Q: What does MACE-MPA-0 (machine-learned potential) give for alpha-Al?
A: The volume is 16.5 Å³ per atom.
Measurements on it find a volume of 16.60 Å³/atom (diffraction).

Q: What does AM05 give for cubic Se (space group #221)?
A: The volume is 21.5 Å³ per atom.
As measured, Se (P21/c) has a volume of 28.47 Å³/atom (173 K, diffraction).

Task: estimate the PET-OMAD-S+D3(BJ) (machine-learned potential) result for tetragonal BaCaHfTiO6 (space group #82) (at p = 7.5 GPa).
Answer: volume 11.9 Å³ per atom

Q: What does PET-OMAD-S (machine-learned potential) give for CuInW2O8 (space group C2/c) (-1% biaxial strain in the (001) plane)?
A: The volume is 11.4 Å³ per atom.
Experimentally, unstrained CuInW2O8 (C2/c) has a volume of 11.68 Å³/atom (diffraction).

Q: What does r2SCAN give for SiGe (space group Imm2)?
A: The volume is 21.4 Å³ per atom.

Task: estimate the PBE+D2 result for alpha-TiNBr.
Answer: volume 18.4 Å³ per atom
Experiment gives TiNBr (Pmmn) a volume of 18.26 Å³/atom (diffraction).

Task: estimate the PBE result for MnCoSb2As2 (space group Pm).
Answer: volume 18.8 Å³ per atom

Q: What does PET-OMAD-S (machine-learned potential) give for tetragonal SnCO4 (space group #82)?
A: The volume is 12.4 Å³ per atom.

Q: What does rev-vdW-DF2 give for gamma-GaSe (space group R3m) (+2.4% biaxial strain in the (0001) plane)?
A: The volume is 25.7 Å³ per atom.
Measurements on unstrained GaSe (P63/mmc) find a volume of 24.13 Å³/atom (diffraction).

Q: What does PET-OMat-S+D3(BJ) (machine-learned potential) give for orthorhombic Hg5S3SeTe (space group #44)?
A: The volume is 28.4 Å³ per atom.

Task: estimate the PBE result for NaAlTe2 (space group I4/mcm) (-1% biaxial strain in the (001) plane).
Answer: volume 29.7 Å³ per atom

Task: estimate the PBEsol result for ilmenite CdTiO3.
Answer: volume 11.8 Å³ per atom
In the lab, it shows a volume of 11.85 Å³/atom (diffraction).

Task: estimate the PET-OMat-S (machine-learned potential) result for tetragonal LiZnPS4 (space group #82).
Answer: volume 22.0 Å³ per atom
Measurements on it find a volume of 20.96 Å³/atom (diffraction).

Task: estimate the Stillinger-Weber (force field) result for tetragonal Hg5Se4Te (space group #119) (-2% uniaxial strain parallel to [001]).
Answer: volume 29.1 Å³ per atom

Q: What does optB88-vdW give for tetragonal HfZrSi2O8 (space group #119) ((001)-plane biaxial strain: -1.5%)?
A: The volume is 10.7 Å³ per atom.

Task: estimate the MACE-MPA-0+D3(BJ) (machine-learned potential) result for rhombohedral MgSiO3 (space group #155).
Answer: volume 8.7 Å³ per atom
When MgSiO3 (Pbca) is measured, the volume is 10.39 Å³/atom (diffraction).

Task: estimate the PBE result for rhombohedral InAl4N5 (space group #160).
Answer: volume 11.7 Å³ per atom

Task: estimate the MACE-MPA-0 (machine-learned potential) result for rock-salt YSe.
Answer: volume 24.1 Å³ per atom
As measured, it has a volume of 23.19 Å³/atom (diffraction).

Task: estimate the PBE result for Hf2CN (space group R-3m).
Answer: volume 12.1 Å³ per atom

Task: estimate the MACE-MPA-0 (machine-learned potential) result for rhombohedral ScBi2FeO6 (space group #146) (-1.2% uniaxial strain parallel to [0001]).
Answer: volume 13.6 Å³ per atom

Task: estimate the PBEsol result for cubic Bi (space group #229).
Answer: volume 29.9 Å³ per atom
Experiment gives Bi (R-3m) a volume of 35.38 Å³/atom (diffraction).

Q: What does PBEsol give for orthorhombic RhCu3 (space group #65) ((001)-plane biaxial strain: -0.75%)?
A: The volume is 12.0 Å³ per atom.

Task: estimate the PBE result for tetragonal HfO2 (space group #137) ((001)-plane biaxial strain: -2%).
Answer: volume 10.9 Å³ per atom
Measurements on unstrained HfO2 (P21/c) find a volume of 11.53 Å³/atom (diffraction).

Task: estimate the PBE result for orthorhombic CrMoN2 (space group #25) ((001)-plane biaxial strain: +2%).
Answer: volume 9.4 Å³ per atom

Task: estimate the PBE result for monoclinic Na2TaNbO6 (space group #15).
Answer: volume 14.0 Å³ per atom

Q: What does PET-OMAD-S (machine-learned potential) give for alpha-GeTe (space group R3m) (+0.75% biaxial strain in the (0001) plane)?
A: The volume is 26.2 Å³ per atom.
In the lab, unstrained GeTe (Fm-3m) shows a volume of 27.27 Å³/atom (diffraction).

Q: What does PBE give for trigonal In2PAs (space group #156)?
A: The volume is 28.2 Å³ per atom.

Task: estimate the SevenNet-0 (machine-learned potential) result for cubic Cu3Ni (space group #221).
Answer: volume 11.6 Å³ per atom

Task: estimate the MACE-MPA-0 (machine-learned potential) result for TiV2NbO8 (space group Cmmm).
Answer: volume 11.1 Å³ per atom

Q: What does PBEsol give for rhombohedral MgCd2HgO4 (space group #160)?
A: The volume is 15.4 Å³ per atom.

Q: What does PBE give for body-centered cubic Ti?
A: The volume is 17.3 Å³ per atom.
Experiment gives it a volume of 17.68 Å³/atom (298 K, diffraction).

Q: What does MACE-MPA-0+D3(BJ) (machine-learned potential) give for orthorhombic Al6PAs3Sb2 (space group #25) (-1.2% uniaxial strain parallel to [010])?
A: The volume is 24.0 Å³ per atom.